Calculated properties

[HSE] Co1 H6 La1 (#166): calculated least direct gap = 3.47 eV, calculated band gap with spin-orbit coupling = 3.17 eV
[r²SCAN] Cu2 Mn1 Ni1 (#119): plasma frequency = 6.34 eV, rms Fermi velocity = 7.09 ×10⁵ m/s, resistivity times mean free path = 9.47 ×10⁻¹⁶ Ω m², lowest plasma frequency = 5.99 eV, highest plasma frequency = 6.99 eV, resistivity times mean free path along best axis = 7.23 ×10⁻¹⁶ Ω m²
[r2SCAN+rVV10] Ag2 Hg1 Sn1 Te4 (#121): wavelength (dip in reflectance) = 550 nm, reflectance (dip in reflectance) = 28 %
[HSE] C2 Fe2 Th1 (#139): calculated band gap = 0.00 eV
[r2SCAN+SOC] Br7 Nb3 O1 (#156): valence spin splitting = 5 meV, conduction spin splitting = 6 meV, conduction spin splitting coefficient α = 0.07 eV Å
[r²SCAN] ordered Mg0.5Cd0.5GeO3 (#15): volume = 12.0 Å³/atom
[r2SCAN+rVV10] HgGa2Se3S (P1): energy above hull = 3 meV/atom, cohesive energy = 3.18 eV/atom, density = 5.84 g/cm³, formation energy with spin-orbit coupling = -0.617 eV/atom
[r²SCAN] Ca1 Pd2 Zn4 (#136): field gradient Vzz (Ca) = 1.75 ×10²¹ V/m², field gradient's asymmetry (Ca) = 0.75, quadrupole coupling size (Ca) = 1.73 MHz, highest NQR line (Ca) = 0.348 MHz, field gradient Vzz (Pd) = 11.6 ×10²¹ V/m², field gradient's asymmetry (Pd) = 0.18
[HSE] Cs3Gd2Cl9 (P-3m1): calculated least direct gap = 5.92 eV
[r2SCAN+U+rVV10 shifted to the HSE06 gap] C3H7MnNO7 (#19): refractive index at 589 nm (along a) = 1.58, refractive index at 589 nm (along b) = 1.57, refractive index at 589 nm (along c) = 1.53
[GW (G0W0@r2SCAN)] Ba1 O6 Pd1 Se2 (#15): calculated least direct gap = 4.26 eV, quasiparticle weight at valence top = 0.76, quasiparticle weight at conduction bottom = 0.76, calculated band gap with spin-orbit coupling = 3.92 eV, calculated least direct gap with spin-orbit coupling = 4.23 eV [experiment: band gap = 2.15 eV (powder, diffuse reflectance absorption edge)]
[r²SCAN] ThZrGe2O8 (I-4m2): electron density of states mass = 0.53 m_e, effective density of conduction states at 300 K = 9.7e+18 per cm³, distance to the next conduction band = 0.44 eV, hole mass = 1.1 m_e, hole density of states mass = 6.4 m_e, effective density of valence states at 300 K = 4e+20 per cm³